{"formula": "LuScO2I2", "sg": "P4mm", "case": "on the lattice of LuScO2Br2", "xc": "PBE+D3(BJ)", "remark": "without LO-TO splitting", "highest zone-center phonon frequency [cm⁻¹]": 593}
{"formula": "tetragonal In3PSb2", "sg": "I-4m2", "case": "+1.5% biaxial strain in the (001) plane", "xc": "PET-MAD-S 1.6 (machine-learned potential)", "remark": "without LO-TO splitting", "highest zone-center phonon frequency [cm⁻¹]": 268}
{"formula": "cinnabar (mercuric sulfide)", "sg": "P3_221", "case": "-0.75% biaxial strain in the (10-10) plane", "xc": "PBE+D3(BJ)", "remark": "without LO-TO splitting", "highest zone-center phonon frequency [cm⁻¹]": 321, "experimental value": "unstrained HgS (cinnabar, P3121): highest zone-centre phonon = 347.6 cm⁻¹ (powder, Raman spectroscopy)"}
{"formula": "hexagonal MoWSe4", "sg": "P-6m2", "case": "+2.25% biaxial strain in the (0001) plane", "xc": "PET-OMAD-S+D3(BJ) (machine-learned potential)", "remark": "without LO-TO splitting", "highest zone-center phonon frequency [cm⁻¹]": 348}
{"formula": "tellurium-I", "case": "-2% biaxial strain in the (0001) plane", "xc": "CHGNet 0.3.0 (machine-learned potential)", "remark": "doubtful: it relaxed to a cell whose proportions differ from the given one's by over 8%; without LO-TO splitting", "highest zone-center phonon frequency [cm⁻¹]": 152, "experimental value": "unstrained Te (P3121): highest zone-centre phonon = 141.2 cm⁻¹ (powder, Raman)"}
{"formula": "zinc-blende CdSe", "sg": "F-43m", "xc": "DFT (PBEsol)", "remark": "without LO-TO splitting", "highest zone-center phonon frequency [cm⁻¹]": 167, "experimental value": "zone-centre TO phonon = 169 cm⁻¹ (zincblende, 300 K)"}
{"formula": "1T-PtSe2", "sg": "P-3m1", "case": "at 1 GPa", "xc": "DFT-LDA", "remark": "without LO-TO splitting", "highest zone-center phonon frequency [cm⁻¹]": 221}
{"formula": "monoclinic elemental silicon", "sg": "C2/m", "case": "-0.8% biaxial strain in the (001) plane", "xc": "r2SCAN meta-GGA", "remark": "without LO-TO splitting", "highest zone-center phonon frequency [cm⁻¹]": 546, "experimental value": "unstrained Si (Fd-3m): highest zone-centre phonon = 520 cm⁻¹ (Raman scattering)"}
{"formula": "trigonal BeCdSeTe", "sg": "P3m1", "xc": "DFT (PBE)", "remark": "without LO-TO splitting", "highest zone-center phonon frequency [cm⁻¹]": 485}
{"formula": "tetragonal In3P2As", "sg": "I-4m2", "xc": "PBE+D3(BJ)", "remark": "without LO-TO splitting", "highest zone-center phonon frequency [cm⁻¹]": 319}
{"formula": "trigonal cesium scandium double molybdate", "sg": "P-3m1", "xc": "DFT (PBE)", "remark": "without LO-TO splitting", "highest zone-center phonon frequency [cm⁻¹]": 951}
{"formula": "rhombohedral elemental antimony", "case": "+2.4% biaxial strain in the (0001) plane", "xc": "PET-OMat-S (machine-learned potential)", "remark": "without LO-TO splitting", "highest zone-center phonon frequency [cm⁻¹]": 146, "experimental value": "unstrained Sb (rhombohedral beta-antimony, R-3m): highest zone-centre phonon = 150.1 cm⁻¹ (Raman microscopy)"}